Au2CuIn3Sn6 (P3m1, no. 156) (+1.6% biaxial strain parallel to (0001)) was studied in GGA-PBEsol, where its lattice parameter along the a axis equals 4.437 Å, its c-axis lattice parameter equals 17.50 Å, its crystallographic density Dx equals 8.427 g/cm3, its average nearest-neighbor distance equals 2.826 Å, its minimum distance from In to its nearest neighbors equals 2.672 Å and its first-shell In bond distance (max.) equals 3.282 Å. Measurements on unstrained ZnSiAs2 (chalcopyrite, I-42d) find a band gap of 1.7 eV (300 K, direct). Within PBE0@PBE, chalcopyrite ZnSiAs2 (I-42d, no. 122) (-3% biaxial strain parallel to (001)) is found to have a calculated bandgap energy of 2.28 eV. Within SevenNet-0 (machine-learned potential), AuInO3 (C2/c) is found to have a bulk modulus of 68 GPa. Au2WS4 (P-42m, no. 111) (+1.5% [110] uniaxial strain) was studied in PBE+D3(BJ) (remark: without LO-TO splitting), where its highest optical phonon frequency at Γ equals 424 1/cm. Within GGA-PBEsol, Al6MoO12 (R-3, no. 148) is found to have a bulk modulus of 228 GPa. Within LDA, ScTlMo2O8 (P-3m1, no. 164) (+2.4% [0001] uniaxial strain) (remark: doubtful) is found to have a conduction-band effective mass of 1.29 mₑ. Within r²SCAN, CuGaW2O8 (P2) (-3.6% uniaxial strain along [001], other dimensions held) is found to have an average nearest-neighbor distance of 1.863 Å, a minimum distance from Cu to its nearest neighbors of 2.015 Å and a first-shell Cu bond distance (max.) of 2.210 Å. In experiments on Cs2PtCl6 (Fm-3m), the volume is 29.41 Å³/atom (diffraction). Cs2PtCl6 (Fm-3m) was studied in r²SCAN, where its volume equals 30.7 Å3/atom. Within GGA-PBE, a sheet of W2MoS5Se (uniaxial Δa/a0 = -1%, with a the shortest lattice vector) (remark: doubtful) is found to have an ionization energy of 5.77 eV. InTe (Fm-3m) (at 2 GPa) was studied in PBE+D3, where its DOS near EF (about ±0.2 eV) equals 0.457 states/eV per atom. Within GGA-PBE, zinc blende SiGe is found to have a volume of 21.9 Å3/atom. K2Au2I3Cl3 (Fmm2) was studied in BLYP+D3, where its conduction-band effective mass equals 0.15 mₑ.